Computed values

Formula, Space group, Method, Volume [Å³ per atom], measured
monoclinic Ho₂SeS₂, "C2, #5", r²SCAN, 25.9, -
orthorhombic CuLuPbS₃, "Cmcm, #63", r²SCAN+rVV10, 20.6, -
rhombohedral Er₄Ba₃O₉, "R3, #146", r²SCAN, 16.5, volume = 16.76 Å³/atom (diffraction)
orthorhombic titanium tetrafluoride, "Pmmn, #59", r²SCAN+rVV10, 14.6, -
tetragonal SnCs₂SiTe₄, "I4̄2m, #121", r²SCAN+rVV10, 39.4, -
orthorhombic Bi₂CdRa₂, "Ibam, #72", r²SCAN+rVV10, 42.0, -
trigonal lithium gallate, "P3₂21, #154", r²SCAN, 10.4, LiGaO2 (Pna21): volume = 10.75 Å³/atom (diffraction)
Cs3Mo5S10Cl3, P21, r²SCAN+rVV10, 26.9, -
orthorhombic BeBiCl₅, "Pnma, #62", r²SCAN+rVV10, 27.8, -
cubic sodium thiophosphate, "P4̄3m, #215", HSE06, 39.6, "Na3PS4 (P-421c): volume = 21.44 Å³/atom (300 K, diffraction)"
triclinic MoNiO₃, "P1̄, #2", r²SCAN+U, 10.8, -
tetragonal Fe₄Ac₃LaO₁₂, "P4₂/mmc, #131", r²SCAN+U, 12.6, -
chalcocyanite (copper(II) sulfate), -, r²SCAN, 11.4, "volume = 11.27 Å³/atom (100 K, diffraction)"
orthorhombic Au₃Na₂CsS₃, "Pmma, #51", PBEsol, 26.3, -
TlBr, P-6m2, PBE, 53.1, TlBr (Pm-3m): volume = 31.52 Å³/atom (diffraction)
tetragonal vanadium(V) oxide, "I4₁, #80", r²SCAN, 23.3, V2O5 (Pmmn): volume = 12.91 Å³/atom (diffraction)
tetragonal Bi₂LaLiCs₂, "P4̄m2, #115", r²SCAN, 43.7, -
RbMnClF4, P4/mmm, r²SCAN+U, 19.1, -
tetragonal NiLa₂O₄, "I4/mmm, #139", PBE+U, 13.8, volume = 13.61 Å³/atom (diffraction)
LiBeSbO3, P-1, r²SCAN, 13.4, -
Li2VSb, I4/mmm, PBE, 17.1, -
tetragonal Hf₂Ca₂Ge₂O, "I4/mmm, #139", r²SCAN, 20.9, -
K2LiMoCl6, R3, r²SCAN+U+rVV10, 24.9, -
Th2Ni7, R-3m, r²SCAN, 14.4, -
cubic Ra₃SiO₅, "P4̄3m, #215", r²SCAN, 19.8, -
orthorhombic CoO₂H₂F, "P2₁2₁2₁, #19", r²SCAN+U+rVV10, 7.2, -
(CNCl)4(CCl4), P-4, r²SCAN+rVV10, 22.0, -
inverse spinel cobalt gallate, "Imma, #74", r²SCAN+U+rVV10, 10.2, -
tetragonal K₃NbO₆, "P4̄2m, #111", r²SCAN, 17.1, -
rhombohedral tricalcium tungstate, "R3, #146", r²SCAN, 13.3, Ca3WO6 (P21/c): volume = 12.91 Å³/atom (diffraction)
BaCuTeO4, Cc, r²SCAN+rVV10, 16.1, -
LaGdCuO4, Cmcm, r²SCAN, 13.6, -